Computed values

When D022 VPd3 (-1% biaxial strain parallel to (001)) is calculated with HSE06 hybrid DFT (remark: doubtful: the run may have ended in a false, metastable or unconverged electronic or spin state), the average volume per atom is 14.4 Å³ per atom. In the lab, unstrained VPd3 (I4/mmm) shows a volume of 14.34 Å³/atom (diffraction).

When AuPd2Zn (I4/mmm) is calculated with DFT (PBEsol), the average volume per atom is 14.9 Å³ per atom.

When Ti2Ru3Al (P4/mmm) (+3.6% biaxial strain parallel to (001)) is calculated with r2SCAN meta-GGA, the average volume per atom is 14.8 Å³ per atom.

We ran DFT-LDA on ordered Ga0.5Al0.5As0.5Sb0.5 (P3m1) (P = 6 GPa) and found that its average volume per atom is 23.1 Å³ per atom.

When ZrVO4 (Pc) is calculated with r2SCAN meta-GGA, the average volume per atom is 10.7 Å³ per atom.

When GaAl2NP2 (P3m1) (+0.5% biaxial strain parallel to (0001)) is calculated with DFT (PBEsol), the average volume per atom is 17.0 Å³ per atom.

When Cd3Zn3SeTe5 (P3m1) (+1% uniaxial strain along [0001]) is calculated with DFT (PBEsol), the average volume per atom is 30.1 Å³ per atom.

When InGa2 (Fd-3m) is calculated with r2SCAN+D3(BJ), the average volume per atom is 20.5 Å³ per atom.

When Ta2NbAsP2 (Amm2) (-3% uniaxial strain along [001]) is calculated with r2SCAN meta-GGA, the average volume per atom is 16.2 Å³ per atom.

We ran HSE06 hybrid DFT on ordered Al1.5Ga0.5PN (I4/mmm) and found that its average volume per atom is 12.6 Å³ per atom.

We ran r2SCAN meta-GGA on Nb2ZnGa5 (Cmmm) and found that its average volume per atom is 15.6 Å³ per atom.

We ran DFT (PBEsol) on Na2La4Ta2S11O (P1) and found that its average volume per atom is 21.9 Å³ per atom.